Simulation summary

Within hybrid DFT (HSE06), orthorhombic Ge5Si2C in Cmm2, orthorhombic (at a pressure of 4 GPa) (remark: without LO-TO splitting) is found to have a top zone-centre optical mode of 639 cm^-1. CdZrNi2 in P4/mmm was studied in DFT (r2SCAN) (remark: without LO-TO splitting), where its top zone-centre optical mode equals 217 cm^-1. orthorhombic ordered Al0.75Ga0.25P0.25As0.25Sb0.5 in Amm2, orthorhombic was studied in PBEsol+D3(BJ)-ATM (remark: without LO-TO splitting), where its top zone-centre optical mode equals 395 cm^-1. Ta2WO8 in Cm (+1.5% biaxial strain in the (001) plane) was studied in DFT-PBEsol (remark: without LO-TO splitting), where its top zone-centre optical mode equals 919 cm^-1. open-framework elemental silicon (Si24) (under biaxial strain of -0.5% in the (010) plane) was studied in GFN1-xTB (tight binding) (remark: without LO-TO splitting), where its top zone-centre optical mode equals 484 cm^-1. As measured, unstrained Si (diamond cubic, Fd-3m) has a highest zone-centre phonon of 520 cm⁻¹ (single crystal, micro-Raman). Within hybrid DFT (HSE06), cubic Eu3InO in Pm-3m, cubic (remark: without LO-TO splitting) is found to have a top zone-centre optical mode of 197 cm^-1. orthorhombic ordered RhCd0.5Zn1.5 in Cmmm, orthorhombic was studied in DFT (r2SCAN) (remark: without LO-TO splitting), where its top zone-centre optical mode equals 218 cm^-1. Within PET-OMat-S (machine-learned potential), B1 vanadium(IV) carbide ([110], [001] shear strain component = +1.12%) (remark: without LO-TO splitting) is found to have a top zone-centre optical mode of 565 cm^-1. hexagonal ZrPtAl in P6_3/mmc, hexagonal was studied in hybrid DFT (HSE06) (remark: without LO-TO splitting), where its top zone-centre optical mode equals 326 cm^-1. Within r2SCAN+D3(BJ), rhombohedral KMg4P3 in R-3m, rhombohedral (remark: without LO-TO splitting) is found to have a top zone-centre optical mode of 415 cm^-1. monoclinic ordered Cs0.5K0.5InO in Cm, monoclinic was studied in hybrid DFT (HSE06) (remark: without LO-TO splitting), where its top zone-centre optical mode equals 398 cm^-1. Within PET-OMAD-S+D3(BJ) (machine-learned potential), triclinic MgBi4O8 in P-1, triclinic (under biaxial strain of +1% in the (001) plane) (remark: without LO-TO splitting) is found to have a top zone-centre optical mode of 536 cm^-1.